CsNdZnTe3 (Cmcm): theory against experiment

### Volume
| source | value | notes |
|---|---|---|
| DFT-PBE | 39.36 Å³/atom | calculated |
| DFT-r2SCAN | 38.57 Å³/atom | calculated |
| DFT-HSE06 | 38.91 Å³/atom | calculated |
| r2SCAN+rVV10 | 37.07 Å³/atom | calculated |
| expt. | 36.83 Å³/atom | 153 K, diffraction |

### Density
| source | value | notes |
|---|---|---|
| r2SCAN+rVV10 | 5.42 g/cm³ | calculated |
| DFT-r2SCAN | 5.2 g/cm³ | calculated |
| DFT-PBE | 5.1 g/cm³ | calculated |
| DFT-HSE06 | 5.16 g/cm³ | calculated |
| expt. | 5.45 g/cm³ | orthorhombic, 153 K, calculated from X-ray cell |